Calculations on WNi3 (space group P63/mmc) with DFT (PBEsol) yield a V/N of 11.5 Å³ per atom. With MACE-MPA-0 (machine-learned potential), we obtain for SrBiO2Cl (space group P21/m) a V/N of 22.5 Å³ per atom. With BEEF-vdW, we obtain for Pb2Sn2Se2STe (space group Pmm2) a V/N of 30.8 Å³ per atom. Calculations on titanium ruthenium silicide (TiRu$_2$Si) (space group Fm$\bar{3}$m, no. 225) with r2SCAN meta-GGA yield a V/N of 13.3 Å³ per atom. With DFT (PBEsol), we obtain for Mg3Y2Cu2 (space group Cmmm) a V/N of 21.7 Å³ per atom. With r²SCAN+rVV10, we obtain for GeBiSbTe4 (space group P21/m) a V/N of 32.0 Å³ per atom. Calculations on RuAlGa intermetallic (space group Fdd2, no. 43) with PET-OMat-S+D3(BJ) (machine-learned potential) yield a V/N of 13.7 Å³ per atom. Calculations on Be4Fe3RuSi4 (space group Imm2) with SevenNet-0 (machine-learned potential) yield a V/N of 10.3 Å³ per atom. With r2SCAN meta-GGA, we obtain for SrNiSn2 (space group P21/m) a V/N of 24.4 Å³ per atom. With r2SCAN meta-GGA, we obtain for CoPd$_3$ intermetallic (space group P4/mmm, no. 123) a V/N of 14.1 Å³ per atom. Calculations on TiBi$_2$ intermetallic (space group I4/mcm, no. 140) with r2SCAN meta-GGA yield a V/N of 24.2 Å³ per atom. With HSE06 hybrid DFT, we obtain for Ba$_2$FeCu$_3$Ga$_{10}$ intermetallic (space group Cm, no. 8) a V/N of 18.8 Å³ per atom. With DFT (PBEsol), we obtain for V8Pd (space group I4/mmm) a V/N of 13.1 Å³ per atom. With r2SCAN meta-GGA, we obtain for GaAl4Sb5 (space group I-4m2) a V/N of 29.4 Å³ per atom. With DFT-LDA, we obtain for A15 AlNb$_3$ a V/N of 16.6 Å³ per atom. Calculations on TaPd$_2$Cu intermetallic (space group I4/mmm, no. 139) with r2SCAN meta-GGA yield a V/N of 14.5 Å³ per atom. With DFT (PBEsol), we obtain for AgCl$_5$FSnTl (space group Imm2, no. 44) a V/N of 28.4 Å³ per atom. With PET-OMat-S (machine-learned potential), we obtain for MnRu$_5$ intermetallic (space group P2/m, no. 10) a V/N of 13.5 Å³ per atom. With r2SCAN meta-GGA, we obtain for barium silver cadmium germanide (BaAgCdGe$_2$) (space group F222, no. 22) a V/N of 24.0 Å³ per atom. Experiment gives TaRh3 (Pm-3m) a volume of 14.38 Å³/atom (diffraction). With DFT (PBEsol), we obtain for TaRh$_3$ intermetallic (space group P6$_3$/mmc, no. 194) a V/N of 14.2 Å³ per atom. Calculations on tantalum telluride (Ta$_3$Te$_2$) (space group I4/mmm, no. 139) with rVV10 yield a V/N of 23.2 Å³ per atom. Calculations on Nb$_3$CoRh$_2$ intermetallic (space group C2/m, no. 12) with DFT (PBEsol) yield a V/N of 14.8 Å³ per atom. Experimentally, Cs3AuGe4 (Pmmn) has a volume of 35.69 Å³/atom (diffraction). Calculations on cesium gold germanide (Cs$_3$AuGe$_4$) (space group Pmmn, no. 59) with SevenNet-0 (machine-learned potential) yield a V/N of 37.4 Å³ per atom. With r2SCAN meta-GGA, we obtain for MnNi$_6$Ga intermetallic (space group P4/mmm, no. 123) a V/N of 11.1 Å³ per atom. Calculations on GdGa3O6 (space group C2/m) with DFT (PBEsol) yield a V/N of 12.5 Å³ per atom. With DFT (PBEsol), we obtain for CO$_2$Zr$_6$ (space group P$\bar{3}$1m, no. 162) a V/N of 15.8 Å³ per atom. With r2SCAN meta-GGA, we obtain for Pb$_4$Se$_2$SnTe$_3$ (space group I4mm, no. 107) a V/N of 32.6 Å³ per atom. Calculations on magnesium boride (Mg$_2$B) (space group C2/m, no. 12) with DFT (PBEsol) (remark: doubtful: it relaxed to a cell whose proportions differ from the given one's by over 8%) yield a V/N of 15.7 Å³ per atom. Calculations on CaAgGa$_3$ intermetallic (space group Fmm2, no. 42) with r2SCAN meta-GGA yield a V/N of 19.9 Å³ per atom. Calculations on PdIn$_2$ intermetallic (space group Fddd, no. 70) with r2SCAN meta-GGA yield a V/N of 20.5 Å³ per atom. Calculations on InGa4As4Sb (space group Cm) with r2SCAN meta-GGA yield a V/N of 25.0 Å³ per atom. With PET-OMAD-S (machine-learned potential), we obtain for Pb$_4$SeSn$_2$Te$_5$ (space group C2/m, no. 12) a V/N of 31.8 Å³ per atom.